Within SevenNet-l3i5 (machine-learned potential), Ba<sub>2</sub>TlO<sub>3</sub>F (space group P4/nmm, tetragonal) is found to have a cell volume per atom of 19.2 Å3/atom. Within DFT-r2SCAN, LuCuBi<sub>2</sub> (space group P4/nmm, tetragonal) is found to have a ρ<sub>calc</sub> of 11.42 g/cm^3, a mean distance to the closest neighbouring atom of 2.961 Å, a cell length a of 4.478 Å, a lattice parameter c of 9.522 Å and a mean first-shell distance ⟨R⟩ for the Bi site of 3.092 Å. Within PET-OMat-S (machine-learned potential), AgGaSe<sub>2</sub> (silver selenogallate) (space group R-3m, rhombohedral) is found to have a single-crystal elastic constant C11 of 64.17 GPa, a single-crystal elastic constant C12 of 26.25 GPa, a single-crystal elastic constant C13 of 28.47 GPa, a single-crystal elastic constant C33 of 183.3 GPa and a single-crystal elastic constant C44 of 1.67 GPa. ordered Ba<sub>0.75</sub>Ca<sub>0.25</sub>S (space group Pmma, orthorhombic) was studied in DFT-r2SCAN, where its cell volume per atom equals 30.9 Å3/atom. BaCu2Se2 (space group Pnma) (+1.2% biaxial strain in the (001) plane) was studied in M06-HF, where its calculated minimum vertical band gap equals 6.918 eV. In the lab, unstrained BaCu2Se2 (Pnma) shows a band gap of 1.63 eV (diffuse reflectance). C2H4N4 (space group P21/c) (at 1.5 GPa) was studied in HSE06+D3(BJ), where its cell volume per atom equals 9.6 Å3/atom. When C2H4N4 (P21/c) at ambient pressure is measured, the volume is 10.49 Å³/atom (diffraction). CaAuAs (space group P-6m2, hexagonal) (+2.4% uniaxial strain along [1-100], other dimensions held) was studied in MS-PBEl, where its electronic density of states near the Fermi level (within about 0.2 eV) equals 0.248 states/eV per atom, its Fermi-surface average of v<sub>F</sub> equals 4.387 10⁵ m/s, its strain energy E<sub>s</sub> equals 5.713 meV/atom and its axial stress under uniaxial loading (tensile positive) equals 3.151 GPa. Within HSE03, Y<sub>4</sub>CNS<sub>2</sub> (space group P2/m, monoclinic) (+0.8% biaxial strain in the (001) plane) is found to have a cell volume per atom of 18.4 Å3/atom.